LaYNi10 (Pmmm) by DFT-r2SCAN => largest atom-resolved magnetic moment 0.51 μ_B, magnetisation μ0M 0.26 T, absolute value of the spin polarization at EF 55 %, energy of the lowest non-ferromagnetic order relative to the ferromagnetic state 28 meV per magnetic atom
Ni12MnSb3 (P4/mmm, no. 123) by DFT-r2SCAN (remark: the magnetic order is undecided) => largest atom-resolved magnetic moment 3.66 μ_B, magnetisation μ0M 0.39 T, absolute value of the spin polarization at EF 12 %, energy of the lowest non-ferromagnetic order relative to the ferromagnetic state 3 meV per magnetic atom
Ta11CrN12 (C2, no. 5) by DFT-r2SCAN => largest atom-resolved magnetic moment 1.85 μ_B, magnetisation μ0M 0.05 T, absolute value of the spin polarization at EF 40 %, energy of the lowest non-ferromagnetic order relative to the ferromagnetic state 5 meV per magnetic atom
digadolinium carbide (R-3m, no. 166) by optB86b-vdW => largest atom-resolved magnetic moment 6.99 μ_B, magnetisation μ0M 2.56 T, absolute value of the spin polarization at EF 5 %, energy of the lowest non-ferromagnetic order relative to the ferromagnetic state 27 meV per magnetic atom [measured: saturation moment per atom = 5.2 μB (anti-CdCl2-type layered rhombohedral, single crystal, 2 K, vibrating sample magnetometry)]
Ga6Gd (P4/nbm, no. 125) by DFT-r2SCAN => largest atom-resolved magnetic moment 7.12 μ_B, magnetisation μ0M 0.00 T, absolute value of the spin polarization at EF 0.00 %, energy of the lowest non-ferromagnetic order relative to the ferromagnetic state -10 meV per magnetic atom
AgNi7Ta16O48 (P-1) by r2SCAN+U (remark: the magnetic order is undecided) => largest atom-resolved magnetic moment 1.72 μ_B, magnetisation μ0M 0.01 T, energy of the lowest non-ferromagnetic order relative to the ferromagnetic state -6 meV per magnetic atom
MoIn20Au3Se32 (Cm, no. 8) by r2SCAN+rVV10 => largest atom-resolved magnetic moment 2.65 μ_B, magnetisation μ0M 0.00 T, energy of the lowest non-ferromagnetic order relative to the ferromagnetic state -4 meV per magnetic atom
IrY2O6 (P2_12_12_1, no. 19) by DFT-r2SCAN => largest atom-resolved magnetic moment 1.11 μ_B, magnetisation μ0M 0.00 T, energy of the lowest non-ferromagnetic order relative to the ferromagnetic state -25 meV per magnetic atom
Ru2Gd5O12 (C2/m, no. 12) by DFT-r2SCAN => largest atom-resolved magnetic moment 6.86 μ_B, magnetisation μ0M 0.00 T, energy of the lowest non-ferromagnetic order relative to the ferromagnetic state -11 meV per magnetic atom
Mn2ReB (Cmcm, no. 63) by DFT-r2SCAN => largest atom-resolved magnetic moment 2.56 μ_B, magnetisation μ0M 0.00 T, absolute value of the spin polarization at EF 0.00 %, energy of the lowest non-ferromagnetic order relative to the ferromagnetic state -156 meV per magnetic atom
Li6Mn15O32 (C2/m) by r2SCAN+U => largest atom-resolved magnetic moment 3.38 μ_B, magnetisation μ0M 0.75 T, energy of the lowest non-ferromagnetic order relative to the ferromagnetic state -1 meV per magnetic atom
Ni3Sr (R-3m, no. 166) by DFT-r2SCAN => largest atom-resolved magnetic moment 0.54 μ_B, magnetisation μ0M 0.20 T, absolute value of the spin polarization at EF 58 %